At the DFT-r2SCAN level, Nb$_{2}$TaSiGe in Pmc2$_{1}$, no. 26 (4/4 superlattice) shows a calculated density of 9.598 g/cm³, a mean nearest-neighbour distance of 2.564 Å, a cell parameter a of 3.524 Å, a b lattice parameter of 13.55 Å, a c lattice constant of 6.774 Å and a mean interatomic distance between silicon and its 9 nearest neighbouring atoms of 2.623 Å.
At the DFT-PBEsol level, Pt$_{4}$Fe$_{2}$WMo in P4/mmm, no. 123 (2/2 superlattice) shows a calculated density of 17.11 g/cm³, a mean nearest-neighbour distance of 2.688 Å, a cell parameter a of 2.712 Å, a c lattice constant of 30.92 Å, a mean interatomic distance between tungsten and its 12 nearest neighbouring atoms of 2.748 Å and a mean interatomic distance between molybdenum and its 12 nearest neighbouring atoms of 2.746 Å.
According to DFT-HSE06, CdAgScP$_{2}$ in P3m1, no. 156 has a calculated density of 5.606 g/cm³, a mean nearest-neighbour distance of 2.608 Å, a cell parameter a of 4.084 Å, a c lattice constant of 6.710 Å and a mean interatomic distance between scandium and its 6 nearest neighbouring atoms of 2.751 Å.
According to DFT-HSE06, LaScAg2Cd2P4 in P3m1 (2 + 2 superlattice) has a calculated density of 5.941 g/cm³, a mean nearest-neighbour distance of 2.655 Å, a cell parameter a of 4.201 Å, a c lattice constant of 27.36 Å, a mean interatomic distance between lanthanum and its 6 nearest neighbouring atoms of 2.971 Å and a mean interatomic distance between scandium and its 6 nearest neighbouring atoms of 2.797 Å.
According to DFT-PBEsol, CoFeNbMg in P4/nmm, no. 129 (1/1 superlattice) has a calculated density of 7.330 g/cm³, a mean nearest-neighbour distance of 2.554 Å, a cell parameter a of 4.207 Å, a c lattice constant of 5.938 Å, a mean interatomic distance between cobalt and its 8 nearest neighbouring atoms of 2.581 Å and a mean interatomic distance between iron and its 8 nearest neighbouring atoms of 2.569 Å.
At the DFT-PBEsol level, Sn$_{2}$Mg$_{2}$Pb$_{2}$Te$_{3}$Se$_{3}$ in Pc, no. 7 (2/2 superlattice) shows a calculated density of 6.548 g/cm³, a mean nearest-neighbour distance of 2.882 Å, a cell parameter a of 10.53 Å, a b lattice parameter of 8.496 Å, a c lattice constant of 7.486 Å and a conventional unit-cell parameter β of 90.92 deg.
According to DFT-PBEsol, Ni$_{3}$Cu$_{3}$Ti$_{4}$ in Cmme, no. 67 (2/2 superlattice) has a calculated density of 7.170 g/cm³, a mean nearest-neighbour distance of 2.468 Å, a cell parameter a of 4.366 Å, a b lattice parameter of 13.50 Å, a c lattice constant of 8.772 Å and a mean interatomic distance between copper and its 14 nearest neighbouring atoms of 2.746 Å.
According to DFT-PBEsol, AgCuAuS$_{2}$ in P4/mmm, no. 123 (1/1 superlattice) has a calculated density of 7.938 g/cm³, a mean nearest-neighbour distance of 2.373 Å, a cell parameter a of 3.465 Å, a c lattice constant of 15.07 Å, a mean interatomic distance between silver and its 4 nearest neighbouring atoms of 2.454 Å and a mean interatomic distance between copper and its 4 nearest neighbouring atoms of 2.451 Å.
According to DFT-r2SCAN, Nb$_{3}$Si in Pmmn, no. 59 has a calculated density of 7.614 g/cm³, a mean nearest-neighbour distance of 2.663 Å, a cell parameter a of 4.597 Å, a b lattice parameter of 5.398 Å, a c lattice constant of 5.393 Å and a mean interatomic distance between niobium and its 12 nearest neighbouring atoms of 2.897 Å. Experiment gives Nb3Si (hexagonal) a density of 7.8 g/cm³.
According to DFT-r2SCAN, Sc$_{4}$CdMgO$_{2}$ in R$\bar{3}$m, no. 166 (1/1 superlattice) has a calculated density of 4.277 g/cm³, a mean nearest-neighbour distance of 2.451 Å, a cell parameter a of 3.233 Å, a c lattice constant of 44.87 Å, a mean interatomic distance between magnesium and its 12 nearest neighbouring atoms of 3.216 Å and a mean interatomic distance between cadmium and its 12 nearest neighbouring atoms of 3.158 Å.
At the DFT-HSE06 level, Ca$_{2}$LiNaCl$_{6}$ in R3, no. 146 (2/2 superlattice) shows a calculated density of 2.123 g/cm³, a mean nearest-neighbour distance of 2.642 Å, a cell parameter a of 6.847 Å, a c lattice constant of 37.31 Å, a mean interatomic distance between lithium and its 6 nearest neighbouring atoms of 2.691 Å and a mean interatomic distance between sodium and its 6 nearest neighbouring atoms of 2.805 Å.
According to DFT-r2SCAN, CuSr$_{2}$O$_{3}$ in Immm, no. 71 has a calculated density of 5.486 g/cm³, a mean nearest-neighbour distance of 2.133 Å, a cell parameter a of 3.510 Å, a b lattice parameter of 3.929 Å, a c lattice constant of 12.59 Å and a mean interatomic distance between strontium and its 7 nearest neighbouring atoms of 2.593 Å. When it is measured, a = 3.496 Å (X-ray powder diffraction, on the paper's own axes).
According to r2SCAN+D3(BJ), MoS$_{2}$ in R$\bar{3}$m, no. 166 has a calculated density of 5.000 g/cm³, a mean nearest-neighbour distance of 2.416 Å, a cell parameter a of 3.186 Å, a c lattice constant of 18.14 Å and a mean interatomic distance between molybdenum and its 6 nearest neighbouring atoms of 2.416 Å. In experiments on MoS2 (molybdenite, P63/mmc), the density is 4.9982 g/cm³ (299 K, X-ray diffraction).
At the DFT-r2SCAN level, Cu$_{2}$BeSiSe$_{2}$S$_{2}$ in Amm2, no. 38 (3/3 superlattice) shows a calculated density of 4.410 g/cm³, a mean nearest-neighbour distance of 2.211 Å, a cell parameter a of 3.674 Å, a b lattice parameter of 21.93 Å and a c lattice constant of 10.83 Å.
At the DFT-HSE06 level, ZrGeO4 in Cmmm shows a calculated density of 5.706 g/cm³, a mean nearest-neighbour distance of 1.933 Å, a cell parameter a of 6.505 Å, a b lattice parameter of 6.665 Å, a c lattice constant of 3.059 Å and a mean interatomic distance between zirconium and its 6 nearest neighbouring atoms of 2.077 Å.
At the HSE06+D3 level, 4H-SnSe$_{2}$ shows a calculated density of 5.704 g/cm³, a mean nearest-neighbour distance of 2.699 Å, a cell parameter a of 3.812 Å, a c lattice constant of 12.80 Å and a mean interatomic distance between selenium and its 3 nearest neighbouring atoms of 2.699 Å. In experiments on SnSe2 (trigonal, P-3m1), the density is 6.01 g/cm³.
According to DFT-HSE06, GaAlIr$_{2}$Fe$_{2}$Ti$_{2}$ in P$\bar{4}$m2, no. 115 (1/1 superlattice) has a calculated density of 10.89 g/cm³, a mean nearest-neighbour distance of 2.569 Å, a cell parameter a of 4.202 Å, a c lattice constant of 5.948 Å, a mean interatomic distance between gallium and its 8 nearest neighbouring atoms of 2.581 Å and a mean interatomic distance between aluminum and its 8 nearest neighbouring atoms of 2.567 Å.
At the DFT-r2SCAN level, Au$_{2}$Ag$_{2}$Pd in Pmmm, no. 47 (1/1 superlattice) shows a calculated density of 14.14 g/cm³, a mean nearest-neighbour distance of 2.811 Å, a cell parameter a of 2.887 Å, a b lattice parameter of 4.094 Å, a c lattice constant of 14.23 Å and a mean interatomic distance between gold and its 12 nearest neighbouring atoms of 2.880 Å.
At the DFT-r2SCAN level, LaLuV2O8 in P2/c (2 + 2 superlattice) shows a calculated density of 5.377 g/cm³, a mean nearest-neighbour distance of 1.816 Å, a cell parameter a of 5.981 Å, a b lattice parameter of 10.34 Å, a c lattice constant of 6.011 Å and a conventional unit-cell parameter β of 115.4 deg.
According to DFT-r2SCAN, A15 W3Si in Pm-3n has a calculated density of 16.23 g/cm³, a mean nearest-neighbour distance of 2.529 Å, a cell parameter a of 4.913 Å and a mean interatomic distance between tungsten and its 14 nearest neighbouring atoms of 2.855 Å. Experimentally, it has a density of 16.2 g/cm³ (X-ray) and a = 4.91 Å (A15).
At the DFT-r2SCAN level, fluorite-type Al$_{2}$Pt in Fm$\bar{3}$m, no. 225 shows a calculated density of 8.036 g/cm³, a mean nearest-neighbour distance of 2.557 Å, a cell parameter a of 5.905 Å and a mean interatomic distance between aluminum and its 4 nearest neighbouring atoms of 2.557 Å. Experiment gives it a density of 7.963 g/cm³ (X-ray) and a = 5.91 Å (fluorite, 298 K).
At the DFT-HSE06 level, HfGeO$_{4}$ in I4$_{1}$/amd, no. 141 shows a calculated density of 7.605 g/cm³, a mean nearest-neighbour distance of 1.798 Å, a cell parameter a of 6.645 Å, a c lattice constant of 6.233 Å and a mean interatomic distance between germanium and its 4 nearest neighbouring atoms of 1.737 Å.
According to DFT-PBEsol, CrHfC2 in I41/amd has a calculated density of 10.16 g/cm³, a mean nearest-neighbour distance of 2.102 Å, a cell parameter a of 4.389 Å, a c lattice constant of 8.636 Å and a mean interatomic distance between carbon and its 6 nearest neighbouring atoms of 2.184 Å.
At the DFT-r2SCAN level, Sn$_{2}$Ni$_{3}$Cu$_{3}$ in P$\bar{6}$m2, no. 187 (1/1 superlattice) shows a calculated density of 9.477 g/cm³, a mean nearest-neighbour distance of 2.571 Å, a cell parameter a of 5.367 Å, a c lattice constant of 4.244 Å, a mean interatomic distance between nickel and its 12 nearest neighbouring atoms of 2.645 Å and a mean interatomic distance between copper and its 12 nearest neighbouring atoms of 2.653 Å.